Simulation summary

When a neutral sulfur-on-selenium antisite defect (SSe) in monoclinic Ba2Cu2SSe2 in C2/m (28 atoms per supercell, pure elements as reference) is calculated with r2SCAN, the energy of formation is -0.06 eV.

We ran N12-SX on a (0001)-oriented surface of rhombohedral Rb2HfCl6 in R-3 (11.6-Å-thick slab) and found that its ionization energy is 7.77 eV.

When RhPtPdSn in Pmmm is calculated with LDA, the density of states within about 0.4 eV of the Fermi energy is 0.790 states/eV per atom.

We ran LDA on a neutral Al-on-Sc antisite in Sc3AgAl3Ge2 in P31m (27-atom cell, from the pure elements) (remark: doubtful: it includes the strain energy of another functional's geometry) and found that its energy of formation is 2.25 eV.

When a (110)-oriented surface of orthorhombic TaSi2C3 in Cmc2_1 (4.9-Å-thick slab) is calculated with HSE06, the WF is 3.27 eV.

We ran MACE-MPA-0 (machine-learned potential) on the neutral nitrogen interstitial (N_{i}) in cubic Ba2MgSbO6 in Fm-3m (30 atoms per supercell, pure elements as reference) and found that its energy of formation is 1.07 eV.

When tetragonal Zr2CoNiBi2 in P-4m2 is calculated with MACE-MPA-0 (machine-learned potential), the elastic-constant Debye temperature TD is 308.0 K.

We ran HSE12s on a (110)-oriented surface of orthorhombic Ni2CuAl in Pmmm (4.1-Å-thick slab) and found that its WF is 4.59 eV.

We ran r2SCAN on a neutral oxygen vacancy defect (VO) (next to 1 Cu and 3 Ga) in cubic CuGa5O8 in F-43m (28 atoms per supercell, pure elements as reference) and found that its energy of formation is 4.09 eV.

When a (001)-oriented surface of orthorhombic La2Sb in Pnma (15.7-Å-thick slab) is calculated with r2SCAN, the density of states within about 0.2 eV of the Fermi energy is 1.120 states/eV per atom.

When a neutral tellurium vacancy defect (VTe) in tetragonal K5AuO2Te in P4/mmm (36-atom host supercell) is calculated with PBEsol, the calculated max. energy gap near EF is 0.940 eV and the calculated HOMO-LUMO gap is 0.047 eV.

When tetragonal Ba4Rh2AgAuN2 in I4/mmm is calculated with HSE06, the polycrystalline P-wave velocity is 3.727 km/s, the S-wave velocity of the polycrystalline material is 2.022 km/s and the elastic-constant Debye temperature TD is 229.3 K.

When monoclinic BAl4PSb2As2 in Pm is calculated with MACE-MPA-0 (machine-learned potential), the cell volume per atom is 23.1 Å^3/atom.

When platinum incorporated on the copper sublattice (PtCu) in trigonal CsCu3O2 in P-3m1 (doped with 11.1% platinum) is calculated with PBEsol (remark: doubtful: the moment doesn't fit the electron count, so bands are partly filled on this k-mesh), the net magnetic moment of the simulation cell (spin only) is 0.587 μB and the largest on-site spin moment is 0.158 μB.

When orthorhombic Li2SiO3 in Cmc2_1 is calculated with HSE06@PBE, the calculated band gap is 7.16 eV.

We ran r2SCAN on cubic Ta2VFe in Pm-3m and found that its D_calc is 13.20 g/cm³, its mean distance to the closest neighbouring atom is 2.661 Å, its unit cell dimension a is 6.178 Å and its average distance from V to its 8 nearest neighbors is 2.690 Å.

We ran PBEsol on Sc6FeSe2 in P-62m and found that its cell volume per atom is 18.8 Å^3/atom.

When cubic Cs2InBiI6 in Fm-3m is calculated with HSE06, the cell volume per atom is 50.4 Å^3/atom.

When SiO2 (P3221) is measured, the Debye temperature is 563 K (from elastic constants, acoustic-resonance spectroscopy). When SiO2 (amorphous) is measured, the transverse speed of sound is 3.76 km/s. When SiO2 (amorphous, fused quartz) is measured, the longitudinal speed of sound is 5.96 km/s (isotropic glass). We ran r2SCAN on beta-cristobalite SiO2 in I-42d and found that its elastic constant C44 is 24.88 GPa, its polycrystalline P-wave velocity is 5.538 km/s, its S-wave velocity of the polycrystalline material is 3.848 km/s and its elastic-constant Debye temperature TD is 504.6 K.

We ran r2SCAN on silver incorporated on the cadmium sublattice (AgCd) in orthorhombic ordered Cd0.25Zn0.75O in Pmn2_1 (1 out of 4) and found that its net magnetic moment of the simulation cell (spin only) is 0.999 μB and its largest on-site spin moment is 0.265 μB.

We ran PBEsol on tetragonal Y5SnSe4 in I4/m and found that its formation enthalpy is -1.67 eV/atom.

We ran PBEsol+DMFT on phosphorus incorporated on the tellurium sublattice (PTe) (next to 3 Pd) in trigonal HfPdTe4 in P-3m1 (1 out of 16) and found that its largest paramagnetic-state d-shell local moment at long times is 0.029 μB and its largest instantaneous d-shell moment m_inst is 0.843 μB.

When a (101)-oriented surface of ThCr2Si2-type BaRu2As2 (7.8-Å-thick slab) is calculated with PBEsol, the density of states within about 0.2 eV of the Fermi energy is 0.962 states/eV per atom.

We ran BEEF-vdW on a neutral carbon-on-sulfur antisite defect (CS) in hexagonal Nb4SnC2S in P-6m2 (32-atom host supercell) and found that its density of states within about 0.4 eV of the Fermi energy is 0.459 states/eV per atom.